| Compound | Symmetry | Case | Method | Remark | Result | experiment |
|---|---|---|---|---|---|---|
| PdTeSe | P21/c, No. 14 | +1.6% uniaxial strain along [010] | r2SCAN+rVV10 | - | longest distance from Se to its first shell of neighbours 2.878 Å; mean transverse strain -0.855 % | - |
| Li2MgZnAs2 | P-4m2, No. 115 | 1 + 1 superlattice | DFT-PBEsol | - | mean electron mass 0.10 electron masses | - |
| PtSi4C4Sn | P3m1 | +1.5% biaxial strain in the (11-20) plane, other dimensions held | PET-OMat-S (machine-learned potential) | - | energy relative to the unstrained cell 7.214 meV/atom; mean in-plane stress, positive in tension 5.784 GPa | - |
| barium hexafluorostannate | Fm-3m, No. 225 | -0.8% biaxial strain in the (001) plane | PET-MAD-S 1.6 (machine-learned potential) | - | energy relative to the unstrained cell 1.026 meV/atom; mean in-plane stress, positive in tension -0.891 GPa | - |
| Na2LiP | P63/mmc | - | PET-MAD-S 1.6+D3(BJ) (machine-learned potential) | - | volume 19.3 Å³ per atom | - |
| Cd2Zn5Te7 | R3m | - | vdW-DF | - | hole mass (harmonic mean over directions) 0.226 m_e | - |
| MgPb3Sn2S6 | C2/m, No. 12 | at 4 GPa | DFT-HSE06 | - | computed band gap 0.26 eV | - |
| silver lanthanum molybdate | I-4, No. 82 | at 10 GPa | DFT-r2SCAN | - | lowest optical phonon at the zone centre (negative if imaginary) 78.89 cm⁻¹; mean electronic relative permittivity 5.028; long-wavelength refractive index (mean over directions) 2.242; birefringence (extraordinary less ordinary index) -0.052 | - |
| MgZn4SeTe4 | Imm2, No. 44 | - | DFT-r2SCAN | - | hole mass (harmonic mean over directions) 0.303 m_e | - |
| Ba2SrMg2As4 | C2/m, No. 12 | - | DFT-r2SCAN | - | lowest optical phonon at the zone centre (negative if imaginary) 74.20 cm⁻¹ | - |
| rocksalt indium nitride | Fm-3m, No. 225 | -1% uniaxial strain along [111] | DFT-HSE06 | - | volume 12.4 Å³ per atom | unstrained InN (P63mc): volume = 15.39 Å³/atom (diffraction) |
| In3GaP3Bi | Cm, No. 8 | - | DFT-PBEsol | - | lowest optical phonon at the zone centre (negative if imaginary) 18.88 cm⁻¹ | - |
| PdAu4Sn | C2/m, No. 12 | - | DFT (LDA) | - | density of states within about 0.2 eV of the Fermi level 0.342 states/eV per atom | - |
| KAgMgSeS | P-1 | - | DFT-r2SCAN | - | density 3.464 g/cm³; mean distance to the nearest neighbour 2.587 Å; lattice constant a 6.210 Å; lattice constant b 6.255 Å; lattice constant c 7.393 Å; mean distance from the Mg site to its 4 nearest neighbours 2.530 Å | - |
| ω-niobium | P6/mmm, No. 191 | +3% uniaxial strain along [1-100] | DFT-HSE06 | - | volume 18.5 Å³ per atom | unstrained Nb (Im-3m): volume = 18.56 Å³/atom (diffraction) |
| ZnBiI | Cmcm, No. 63 | - | DFT (LDA) | without LO-TO splitting | top optical phonon 199 cm⁻¹ | - |
| MgZnSSe | R3m, No. 160 | -0.8% biaxial strain in the (10-10) plane | PET-OMat-S+D3(BJ) (machine-learned potential) | - | energy relative to the unstrained cell 0.853 meV/atom; mean in-plane stress, positive in tension -0.753 GPa | - |
| MoFe3Si2 | P4/mmm, No. 123 | +0.8% uniaxial strain along [001] | LDA (VWN) | - | density of states within about 0.2 eV of the Fermi level 0.611 states/eV per atom | - |
| RhPdZnGa | P4mm, No. 99 | - | DFT (LDA) | - | density of states within about 0.2 eV of the Fermi level 0.312 states/eV per atom; mean Fermi velocity 6.026 10⁵ m/s | - |
| LiZrNO | P-6m2, No. 187 | - | r2SCAN50 | - | computed smallest direct gap 5.571 eV | - |
| magnesium boron nitride | P4/mmm, No. 123 | - | AK13 | - | mean electron mass 0.39 electron masses | - |
| NiAuIn4 | P4/mmm | - | DFT-r2SCAN | - | volume 21.5 Å³ per atom | - |
| Ta2CrMn2Co | C2/m, No. 12 | - | DFT-r2SCAN | - | bulk modulus 269 GPa | - |
| CaMg7Se8 | F-43m | - | DFT-r2SCAN | - | density 3.204 g/cm³; mean distance to the nearest neighbour 2.587 Å; lattice constant a 12.04 Å; mean distance from Mg to its 4 nearest neighbours 2.587 Å; mean distance from Ca to its 4 nearest neighbours 2.759 Å | - |
| Al3BAs4 | R3m, No. 160 | - | optB88-vdW | - | volume 21.2 Å³ per atom | - |
| La2SbS | C2/m, No. 12 | - | MACE-MPA-0 (machine-learned potential) | - | highest zone-centre vibration of the computed cell 183.4 cm⁻¹ | - |
| Be4SO3 | Amm2, No. 38 | -2% biaxial strain in the (001) plane | DFT-r2SCAN | - | static permittivity 8.7 | - |
| cesium peroxide | Cmce, No. 64 | +1.5% uniaxial strain along [010] | DFT (LDA) | - | volume 24.1 Å³ per atom | unstrained CsO (Immm): volume = 26.11 Å³/atom (diffraction) |
| GaAl3P2As2 | Pmm2 | at 6 GPa | r2SCAN50 | - | computed smallest direct gap 4.071 eV | - |
| Cd2HgZnSe3S | Pmm2, No. 25 | +2.4% biaxial strain in the (001) plane, other dimensions held | DFT-HSE06 | - | mean distance to the nearest neighbour 2.568 Å; shortest distance from Hg to its first shell of neighbours 2.684 Å; longest distance from Hg to its first shell of neighbours 2.709 Å | - |
| MgTe | R-3m | +1% biaxial strain in the (0001) plane | HSE06+D3(BJ) | without LO-TO splitting | top optical phonon 265 cm⁻¹ | - |
| V3C2Si | P63/mmc, No. 194 | on the lattice of Ti3C2Si | DFT-r2SCAN | - | density of states within about 0.4 eV of the Fermi level 0.823 states/eV per atom | - |